Calculated properties

With r²SCAN, we obtain for Ta2O5 (Cmmm, No. 65) a volume of 13.9 A^3/atom. In the lab, Ta2O5 (Pmmm) shows a volume of 12.73 Å³/atom (diffraction).